Calculated properties

crystal	symmetry	system	functional	remark	result	lab value
SrClBr	R-3m	+1% biaxial strain in the (11-20) plane, other dimensions held	DFT-PBEsol	-	energy difference ΔE with respect to the unstrained lattice 1.337 meV per atom; average in-plane stress (σxx + σyy)/2 (tensile > 0) 0.694 GPa	-
zinc blende indium monoantimonide	-	+3.6% uniaxial strain along [110]	GAM	without LO-TO splitting	ω_max(Γ) 153 cm-1	unstrained InSb (zincblende, F-43m): highest zone-centre phonon = 179.6 cm⁻¹ (300 K, polarized micro-Raman)
HfNbV₂C₄	P2/m, No. 10	on the lattice of HfNbTi2C4	DFT (r2SCAN)	-	D(E) averaged from about 0.2 eV below to about 0.2 eV above EF 0.485 states/eV per atom	-
CuNi₃Al₄	Cmmm, No. 65	-	r²SCAN-L	-	D(E) averaged from about 0.2 eV below to about 0.2 eV above EF 0.323 states/eV per atom	-